Simulation summary

## B2 PtAl
PET-OMat-S (machine-learned potential) results
B_0: 182 GPa

## NbFe2Ni8 [C2/m]
DFT-PBEsol results
Ni-site bond length averaged over the 12 nearest neighbours: 2.505 Å

## PtPd5As [No. 123], biaxial ε_∥ = -0.75%, (001) plane
TM results
density of states within about 0.2 eV of the Fermi energy: 0.634 states/eV per atom
E_strained − E_unstrained: 1.405 meV/atom
average in-plane stress (tensile positive): -1.814 GPa

## ScTi2FeO6 [No. 146]
DFT-PBEsol results
theoretical band gap E_g: 0.00 eV

## CuBSSe [No. 9], at p = 4 GPa
DFT-HSE06 results
theoretical band gap E_g: 2.29 eV

## PtCu6Ge [P-6m2]
MS1 results
density of states within about 0.2 eV of the Fermi energy: 0.289 states/eV per atom

## Ga2O3 (gallium sesquioxide) [No. 62], uniaxial [100] strain of +2.25%, laterally clamped
TPSSh results
theoretical band gap E_g: 2.55 eV
lab value: unstrained Ga2O3 (β, C2/m): band gap 4.85 eV

## ilmenite-type ZnTiO3 [R-3], +1% uniaxial strain along [0001]
DFT (LDA) results
orientationally averaged effective hole mass (harmonic average): 1.405 m_0

## KCs3I4 [No. 65]
r2SCAN-L results
electron effective mass: 0.37 m_0

## CdSiAs2 (cadmium silicon diarsenide) [No. 40]
DFT-PBEsol results
power reflection coefficient at 589 nm: 37.67 %
real refractive index (589 nm): 3.816
Im(ñ) at 589 nm: 1.138
real refractive index (193 nm): 1.138
Im(ñ) at 193 nm: 2.347

## WGeO4 [No. 52], +2% biaxial strain in (001), no Poisson relaxation
DFT-HSE06 results
theoretical band gap E_g: 2.22 eV

## NaYbSe2 [No. 194]
DFT-HSE06 results
remark: 4f levels left out
theoretical band gap E_g: 2.74 eV
lab value: NaYbSe2 (R-3m): band gap 1.9 eV (optical absorption)

## Pt4Cu3 [No. 139]
PET-MAD-S 1.6 (machine-learned potential) results
shear modulus (VRH average): 74.59 GPa
Young's modulus (Voigt–Reuss–Hill average): 198.9 GPa
C11: 321.1 GPa
C12: 126.5 GPa
C13: 163.9 GPa
C33: 243.7 GPa

## Sr2Ni2As2N [C2/m], +2% uniaxial strain along [001], other dimensions held
HISS results
theoretical band gap E_g: 0.00 eV

## InAu2Sb [No. 11]
PET-OMat-S (machine-learned potential) results
V/N: 22.7 A^3/atom

## NaScTe2 [R-3m]
DFT-HSE06 results
theoretical band gap E_g: 1.44 eV
lab value: band gap 1.2 eV (powder, optical absorption)

## orthorhombic LaTiO3 [Pnma], +6.75% shear strain between [010] and [001]
MACE-MPA-0 (machine-learned potential) results
E_strained − E_unstrained: 11.37 meV/atom
shear stress component: 4.281 GPa

## Hf4ZrS6Se4 [No. 156]
r2SCAN+D3(BJ) results
theoretical lowest direct bandgap: 1.552 eV

## Ta3GeN [Cmcm]
DFT-PBEsol results
density of states within about 0.2 eV of the Fermi energy: 0.439 states/eV per atom

## PrCuO3 [R-3c]
r2SCAN+SOC results
theoretical band gap E_g: 0.00 eV

## As4S3Te3, 2D sheet, ε_biax = -1.5% in plane
DFT-r2SCAN results
remark: doubtful
ionization potential: 5.92 eV

## Mn2PtPdNi2 [No. 123], at p = 4 GPa
LDA (VWN) results
theoretical band gap E_g: 0.00 eV

## LiScSe2 [No. 156]
PET-OMat-S (machine-learned potential) results
C44: 1.36 GPa
Poisson's ratio from the Hill-averaged bulk and shear moduli: 0.384

## ScSb3S2Se2Te2 [Cm]
rev-vdW-DF2 results
electron effective mass: 0.36 m_0

## LaYAsSb [No. 160]
MACE-MPA-0 (machine-learned potential) results
C44: 49.94 GPa
Poisson's ratio from the Hill-averaged bulk and shear moduli: 0.242
longitudinal sound velocity v_l (polycrystalline): 4.309 km/s
v_t (polycrystal): 2.512 km/s
Debye temperature from elastic wave velocities: 267.6 K

## B5Al2Sb7 [No. 119]
DFT-PBEsol results
formation energy: 0.35 eV/atom

## In3GaP2As2 [No. 35]
DFT-r2SCAN results
energy difference ΔE with respect to the Amm2 ordered configuration: -7.592 meV/atom

## SrAgIn [No. 189]
r2SCAN+SOC results
V/N: 27.1 A^3/atom

## In4Al2SbAs5 [No. 156]
GAM results
minimum optical phonon frequency ω_min at the Γ point (imaginary modes negative): 24.83 cm-1

## C8H9NOS [No. 2], at p = 1.5 GPa
DFT (LDA) results
theoretical band gap E_g: 3.27 eV

## Co3Zn2Pb [No. 164]
optPBE-vdW results
theoretical band gap E_g: 0.00 eV

## Ba4ZnAg2Al [No. 25], Pmm2 chemical order, 0% hetero-pairs
optPBE-vdW results
density of states within about 0.4 eV of the Fermi energy: 0.866 states/eV per atom